- beta-Sr2SiO4 [P2_1/c], Rb-for-Sr substitution (Rb_Sr) (8-fold site), substitution level 1/8: hybrid DFT (HSE06) computed width of the largest electronic gap close to E_F 5.564 eV, computed occupied-unoccupied gap 0.000 eV, total magnetic moment per cell 1 μ_B, maximum local spin moment 0.261 μ_B
- HfBaSe3 [Cmcm]: hybrid DFT (HSE06) computed width of the largest electronic gap close to E_F 0.988 eV, computed occupied-unoccupied gap 0.988 eV
- ordered W0.6Mo0.4 [Fmmm]: DFT (r2SCAN) lattice parameter along the a axis 3.164 angstrom, cell parameter along the b axis 4.491 angstrom, lattice constant c 22.34 angstrom, volumetric mass density 15.56 g/cm^3, nearest-neighbor distance averaged over all atoms 2.736 angstrom, separation of the closest pair of atoms 2.735 angstrom
- Pt3Cu2Al3 [P4mm], neutral Pt-on-Al antisite (next to 6 Al, 4 Cu and 2 Pt), 32-atom cell, from the pure elements: optB88-vdW (remark: doubtful: it includes the strain energy of another functional's geometry) formation energy -0.96 eV
- ordered Mg0.125Cd0.875S0.125Se0.875 [P3m1], neutral S-on-Se antisite defect (S_Se) (site 6 of 7), 48-atom simulation cell: hybrid DFT (HSE06) computed width of the largest electronic gap close to E_F 1.664 eV, computed occupied-unoccupied gap 1.664 eV
- Cu5Pd [Cmmm], (1 0 0)-oriented surface, d_slab = 5.5 Å: EV93 DOS within ~0.2 eV of E_F 0.310 states/eV per atom
- RuCoCu2 [P4/mmm], (110) surface, 8.8 Å film: hybrid DFT (HSE06) magnetization M 0.87 Bohr magnetons per atom
- delafossite GaAgO2 [R-3m], Al-for-Ga substitution (Al_Ga), substitution level 1/13: DFT (r2SCAN) energy of substitution -2.98 eV
- GaTlS2 [I222]: TASK computed energy band gap 1.32 eV; vs expt.: GaTlS2 (monoclinic layered, C2/c): band gap 2.46 eV (300 K)
- LaY2ScO6 [Cm], (010) surface, 3.7 Å film: DFT (r2SCAN) electron affinity χ 1.22 eV
- TiPbLa2O6 [R3], P-for-O substitution (P_O) (site 1 of 2), substitution level 1/24: hybrid DFT (HSE06) (remark: doubtful) computed width of the largest electronic gap close to E_F 1.509 eV
- Y4Ba3O9 [R3]: DFT-PBEsol lattice parameter along the a axis 6.047 angstrom, lattice constant c 25.29 angstrom; vs expt.: a = 6.11, c = 25.187 Å (293 K, X-ray and neutron powder diffraction)
- ordered Hf0.75Zr0.25S0.5Se1.5 [Pm], ultrathin sheet, thickness 1 layer: r²SCAN+D3(BJ) ionization potential 6.04 eV
- L10 AlMn: DFT-PBEsol DOS within ~0.4 eV of E_F 0.595 states/eV per atom, spin polarization near the Fermi level -40.15 %, maximum local spin moment 2.286 μ_B; vs expt.: AlMn (τ, P4/mmm): ordered moment 1.94 μB (for Mn)
- cubic Laves phase Al2La, Ga-for-Al substitution (Ga_Al), substitution level 1/16: DFT-PBEsol DOS within ~0.4 eV of E_F 0.627 states/eV per atom
- half-Heusler PdMgSb, (1 1 0)-oriented surface, d_slab = 19.9 Å: DFT (LDA) DOS within ~0.2 eV of E_F 0.443 states/eV per atom
- ordered Ta0.8Nb0.2Ir [P4/mmm]: DFT-PBEsol elastic stiffness c33 499.8 GPa, elastic stiffness c44 152.3 GPa, ν_H 0.314, isotropic aggregate V_P 4.947 km s⁻¹, transverse wave speed c_T in a polycrystalline solid 2.579 km s⁻¹, Debye temperature from elastic constants 343.8 K
- Cu3Au-type Ir3Ti, (1 1 1)-oriented surface, d_slab = 6.6 Å: DFT (r2SCAN) γ_surf 2.73 J/m^2
- Al2InIr3 [P4/mmm], neutral N interstitial defect (N_i), 24-atom simulation cell: DFT (r2SCAN) DOS within ~0.4 eV of E_F 0.260 states/eV per atom
- SrSiAs2O8, (100) film, about 12 Å thick (on the ordered crystal's own axes), with Se for the outermost O: HISS electron affinity χ 7.10 eV
- MoZr2HfN4 [P3m1], Ti-for-Hf substitution (Ti_Hf), substitution level 1/4: DFT-PBEsol energy of substitution -0.04 eV
- Mg2CaPAs [P3m1], neutral P-on-As antisite defect (P_As), 45-atom simulation cell, with respect to the elemental phases: DFT (r2SCAN) formation energy -0.01 eV
- TaRb2F2Br4 [C2/m], Se-for-Br substitution (Se_Br) (site 2 of 2), substitution level 1/16: PET-OMAD-S (machine-learned potential) energy of substitution 0.21 eV
- Zn3LaSi [I4mm], (1 0 0)-oriented surface, d_slab = 8.3 Å: hybrid DFT (HSE06) electron work function 3.69 eV